Task: estimate the r²SCAN+D3(BJ) result for Mo3NbS5Se3 [P3m1, #156].
Answer: ρ_calc 5.618 g/cm3, average nearest-neighbor distance 2.460 angstrom, unit-cell edge length a 3.256 angstrom, c-axis length 25.05 angstrom and mean distance d_avg of the 6 nearest atoms from the Mo site 2.453 angstrom

Q: What does MACE-MPA-0 (machine-learned potential) give for Ni7Al2Ge2 [P-6m2] (-2.25% biaxial strain in the (0001) plane, other dimensions held)?
A: The total energy per atom referenced to zero strain is 17.91 meV/atom and the direction-averaged in-plane stress σ_ip (positive for tension) is -10.84 GPa.

Q: What does DFT (PBEsol) give for Ba3Au2 [R-3, #148] (biaxially strained by +1% in the (0001) plane)?
A: The cell volume per atom is 36.3 Å^3/atom.

Task: estimate the DFT (PBEsol) result for ScPb2TaO6 [Pmm2, #25] (biaxially strained by +0.5% in the (001) plane).
Answer: unit-cell edge length a 4.032 angstrom, b-axis lattice constant 8.156 angstrom, c-axis length 4.143 angstrom, ρ_calc 8.971 g/cm3, average nearest-neighbor distance 2.053 angstrom and smallest first-neighbour distance of scandium 1.987 angstrom

Q: What does PBEsol0 give for calcium sulfate [F-43m, #216] (external pressure of 2 GPa)?
A: The calculated minimum vertical band gap is 7.610 eV.

Task: estimate the r2SCAN meta-GGA result for Mg3Hf2O7 [Cmc21] (+3% biaxial strain in the (001) plane).
Answer: average electron effective mass 0.43 m_e

Task: estimate the EAM (force field) result for TiTaW2 [P-3m1, #164].
Answer: cell volume per atom 16.7 Å^3/atom

Q: What does SCAN give for LaYAu2Bi4 [P4mm, #99] (remark: doubtful: it includes the strain energy of another functional's geometry)?
A: The heat of formation is -0.67 eV per atom.

In the lab, ScFeO3 (R3c) shows an ordered moment of 3.71 μB (for Fe, 5 K, neutron powder diffraction).
Q: What does r2SCAN meta-GGA give for ScFeO3 [Cc]?
A: The highest spin magnetic moment among all atomic sites is 4.030 μ_B.

Experiment gives PbS0.5Se0.5 (alloy, Fm-3m) a band gap of 0.33 eV (300 K).
Task: estimate the DFT (PBE) result for ordered PbS0.5Se0.5 [R-3m, #166].
Answer: calculated minimum vertical band gap 0.227 eV

Q: What does DFT-LDA give for Ti2CN [Cmmm, #65]?
A: The density of states N(E) averaged over approximately E_F ± 0.4 eV is 0.307 states/eV per atom.

Q: What does DFT (PBEsol) give for Fe3CoS2Se2 [Pm] (-2% uniaxial strain along [100])?
A: The d_max from Co to its first coordination shell is 2.562 angstrom and the mean transverse normal strain is 0.563 %.

Task: estimate the SevenNet-l3i5 (machine-learned potential) result for ZrZnP [P-62m, #189].
Answer: cell volume per atom 16.5 Å^3/atom

Q: What does PET-MAD-S 1.6 (machine-learned potential) give for ordered In0.5Al0.5Bi [P-4m2, #115] (biaxially strained by +1.6% in the (001) plane)?
A: The total energy per atom referenced to zero strain is 3.208 meV/atom and the direction-averaged in-plane stress σ_ip (positive for tension) is 0.912 GPa.

Task: estimate the GFN1-xTB (tight binding) result for NbMo2S3Se3 [P3m1, #156].
Answer: cell volume per atom 18.0 Å^3/atom

Task: estimate the PBE+D3(BJ) result for hcp copper.
Answer: density of states N(E) averaged over approximately E_F ± 0.2 eV 0.323 states/eV per atom and ⟨v_F⟩ 9.971 10⁵ m/s

Task: estimate the PBE+D3(BJ) result for monoclinic molybdenum ditelluride ((001) in-plane biaxial strain of -2.4%, no out-of-plane cell relaxation).
Answer: density of states N(E) averaged over approximately E_F ± 0.4 eV 0.358 states/eV per atom and direction-averaged in-plane stress σ_ip (positive for tension) -5.023 GPa

Q: What does PBE+D3(BJ) give for potassium triselenide [Cmc2_1, #36] (biaxially strained by -3% in the (010) plane)?
A: The total energy per atom referenced to zero strain is 6.944 meV/atom and the direction-averaged in-plane stress σ_ip (positive for tension) is -1.344 GPa.

Task: estimate the DFT (PBE) result for ordered In0.5Ga0.5As [P3m1, #156].
Answer: cell volume per atom 26.7 Å^3/atom

Experimentally, Mg0.25Zn0.75O (alloy, wurtzite, P63mc) has a band gap of 3.8 eV (film, 300 K, optical absorption).
Q: What does HSE06@PBE give for ordered Mg0.25Zn0.75O [Cc, #9] ((001) in-plane biaxial strain of -3%, no out-of-plane cell relaxation)?
A: The calculated bandgap is 3.31 eV.

Q: What does MACE-MPA-0 (machine-learned potential) give for Pb2NbTiO6 [P4mm, #99]?
A: The single-crystal elastic constant C44 is 17.60 GPa, the Poisson's ratio ν_H in the Hill approximation is 0.301, the polycrystalline longitudinal sound velocity is 3.446 km/s, the speed of sound (shear waves, polycrystal) is 1.840 km/s and the Debye temperature (elastic) is 255.1 K.

Q: What does WC give for MoNb7N8 [P2/m, #10]?
A: The heat of formation is -1.26 eV per atom.

Task: estimate the PBE+U result for MnGaAl3O7 [Cmme, #67].
Answer: heat of formation -2.65 eV per atom

Task: estimate the PET-OMat-S (machine-learned potential) result for HfVN2 [P-6].
Answer: heat of formation -1.24 eV per atom